Simulation summary

## cesium calcium lutetium telluride Cs2CaLu4Te8 (No. 51), (100)-oriented surface
HSE06, as a correction to r2SCAN+rVV10 results
ionization energy (HSE06): 1.35 eV
EA (HSE06, most stable surface): -0.32 eV

## BaN3O3Ti4 (No. 139)
r²SCAN results
surface energy γ of the lowest-energy face in its most stable termination: 0.46 J m-2
Φ (lowest-energy face, lowest-energy termination): 0.95 eV

## GeS (No. 62)
HSE results
calculated minimum direct energy gap: 0.37 eV
expt.: GeS (layered orthorhombic, Pnma): smallest direct gap 1.66 eV (nanostructure, 300 K, photoluminescence)

## RbPd2Sb2 (C2/m)
r2SCAN+rVV10 results
crystal density: 6.49 g/cm³
E_hull (compound itself excluded from the hull): 0 meV per atom
cohesive energy of the solid: 3.55 eV atom⁻¹
DOS(E_F): 0.29 per eV per atom

## magnesium zinc oxide MgZnO2 (No. 26), (010)-oriented surface
band alignment in G0W0 (on r2SCAN's bands) results
G0W0 ionization potential: 8.32 eV
G0W0 electron affinity of the most stable surface: 3.58 eV

## calcium zinc sulfide CaZnS2 (No. 33)
r²SCAN results
total magnetic moment per atom: 0.00 μB/atom

## NaAgAu2Ti2O6 (C2/m), (100) surface, against: water
r²SCAN results
ionisation potential from a semi-local functional: 5.17 eV
electron affinity (semilocal DFT): 3.95 eV

## tin oxide SnO2 (No. 60)
r2SCAN+rVV10 results
G: 96 GPa
tensile modulus: 247 GPa
expt.: SnO2 (P42/mnm): shear modulus 101.7 GPa, Young's modulus 263 GPa (298 K)